Simulation summary

Compound; Space group; System; observed; Method; Remark; Result
HfGa2; P6/mmm; -; -; PBE; -; "D(E) averaged from about 0.2 eV below to about 0.2 eV above E_F 0.378 states/eV per atom; ⟨v_F⟩ 6.474 10⁵ m/s; polarization-averaged intraband plasma energy 5.381 eV; unscreened plasma energy in the basal plane 4.185 eV; ω_p ∥ c 7.199 eV; direction-averaged ρλ 12.21 10⁻¹⁶ Ω m²"
orthorhombic platinum silicide; -; biaxial ε_∥ = -1%, (001) plane; unstrained PtSi (Pnma): volume = 14.95 Å³/atom (diffraction); PBE; -; V/N 15.2 Å3/atom
ordered Sn₀.₅Si₀.₂₅Ge₀.₂₅O₂; #47; -; -; SevenNet-0 (machine-learned potential); -; formation energy from the elements -1.77 eV atom⁻¹
ordered Hg₀.₅Mg₀.₅Se; #156; -; -; MACE-MPA-0 (machine-learned potential); -; minimum optical phonon frequency ω_min at the Γ point (imaginary modes negative) 40.73 cm-1
lead(II) selenide; -; two-dimensional (2D) nanosheet, uniaxial strain of +0.5% in the sheet plane, transverse to the shortest primitive vector; -; LDA; doubtful; directionally averaged hole effective mass (harmonic mean) 0.114 m_0
Cu₂AgPt; #10; biaxial ε_∥ = -1%, (001) plane; -; PBEsol; -; "length of lattice vector a 4.457 Å; unit-cell parameter b 2.737 Å; lattice parameter c 4.766 Å; mass per unit volume 13.06 g/cm³; average distance from each atom to its closest neighbor 2.615 Å; smallest first-neighbour distance of platinum 2.615 Å"
ordered InTe₀.₅Se₀.₂₅S₀.₂₅; #156; biaxial ε_∥ = +1.5%, (0001) plane; -; PET-MAD-S 1.6+D3(BJ) (machine-learned potential); -; "strain-induced change in total energy 3.290 meV per atom; average in-plane stress (tensile positive) 1.083 GPa"
Mg5ZnO6; P2/m; -2.4% uniaxial strain along [001]; -; HSE06@PBE; -; theoretical smallest valence-to-conduction band gap at the same k-point 5.479 eV
ZrHf₃CN₃; #160; +0.5% axial strain in the [0001] direction; -; PBE; -; average transverse strain -0.125 %
hcp Cu; P63/mmc; -; -; LDA; -; "D(E) averaged from about 0.2 eV below to about 0.2 eV above E_F 0.313 states/eV per atom; ⟨v_F⟩ 10.22 10⁵ m/s"
lithiophilite (LMP); -; biaxial ε_∥ = +2.4%, (001) plane; -; PBE; -; net magnetic moment μ 0.71 μ_B/atom
Co₅RuTaTi; #25; -; -; LAK; -; V/N 12.5 Å3/atom
Bi₄Pt₄Y₃La; #8; biaxial ε_∥ = +1.2%, (001) plane; -; PBEsol; -; "length of lattice vector a 15.91 Å; unit-cell parameter b 4.798 Å; lattice parameter c 8.129 Å; mass per unit volume 10.99 g/cm³; average distance from each atom to its closest neighbor 2.872 Å; smallest first-neighbour distance of lanthanum 2.954 Å"
AlGa₂NAs₂; #6; -; -; PBE; -; θ_D from elastic constants 381.6 K
Mo₃NbC₂N₂; #6; -; -; LDA (VWN); -; D(E) averaged from about 0.2 eV below to about 0.2 eV above E_F 0.258 states/eV per atom
AgNbP2; R-3m; -; -; PET-OMat-S (machine-learned potential); without LO-TO splitting; ω_max(Γ) 328 cm-1